DFT results

[DFT (PBEsol)] NpCuPO (space group P4/nmm), +2.4% uniaxial strain along [001]: average lateral strain = -0.694 %
[r2SCAN meta-GGA] Fe4V3TiTa4 (space group P2/m): electronic density of states near the Fermi level (within about 0.4 eV) = 1.007 states/eV per atom, Voigt–Reuss–Hill shear modulus = 88.56 GPa, VRH Young's modulus = 235.9 GPa, polycrystalline Poisson's ratio ν (Hill average) = 0.332, vL (polycrystal) = 5.541 km/s, transverse acoustic velocity vT in polycrystalline form = 2.780 km/s
[r²SCAN+SOC] MoWCoNi2Si4 (space group C2), at 16 GPa: electronic density of states near the Fermi level (within about 0.4 eV) = 0.425 states/eV per atom
[r²SCAN+D3(BJ)] CHN5O3 (space group Cc): mean atomic volume = 11 Å3/atom; vs measured: volume = 11.22 Å³/atom (173 K, diffraction)
[PBE0] MnCdSe2 (space group Cm), (001) biaxial strain, ε = -1.6%: max. atomic spin moment ms = 4.457 Bohr magnetons
[SCAN] GaScO3 (space group R-3), at the lattice parameters of ScAlO3: calculated band-gap energy = 5.4 eV
[HSE06 hybrid DFT] ZrCu4Al8 (space group I4/mmm) (remark: doubtful: it includes the strain energy of another functional's geometry): heat of formation = -0.3 eV/atom
[PET-OMat-S (machine-learned potential)] AlTaNb2 (space group P4/mmm): mean atomic volume = 18 Å3/atom
[r²SCAN+rVV10] VTe2 (space group P-6m2), spins ferromagnetic: mean atomic volume = 27 Å3/atom; vs measured: VTe2 (C2/m): volume = 24.47 Å³/atom (diffraction)
[HSE06 hybrid DFT] Sr2SnO4 (space group P42/ncm): calculated Eg (direct) = 4.610 eV, median of the optical transition energies = 10.91 eV; vs measured: Sr2SnO4 (Cmce): optical gap = 4.6 eV (roughly, at an unstated temperature, by optical absorption)
[rVV10] C14H10Br4FeS9 (space group P-1), external pressure of 4 GPa: max. atomic spin moment ms = 3.588 Bohr magnetons
[HSE06 hybrid DFT] SnCs2Cl2At2 (space group I4/mmm), external pressure of 0.5 GPa: lattice parameter a = 5.619 angstrom, c = 19.28 angstrom, crystallographic density Dx = 4.777 g/cc, mean NN distance = 3.196 angstrom, shortest Cs–X distance (X in the first shell) = 3.736 angstrom, maximum first-shell bond length around cesium = 4.048 angstrom
[HLE17] PbZrBaO5 (space group C2/c): calculated Eg (direct) = 1.605 eV
[PBEsol+DMFT] HfTi3O (space group Pm-3m): max. long-lived d moment (PM state) = 0.149 Bohr magnetons, max. d-shell μ_inst = 1.611 Bohr magnetons, quasiparticle mass renormalization = 1.175
[rVV10] C34H24S2 (space group C2/c): heat of formation = -0.1 eV/atom
[DFT (PBEsol)] NiPt2Ta3 (space group P2_1/m): heat of formation = -0.4 eV/atom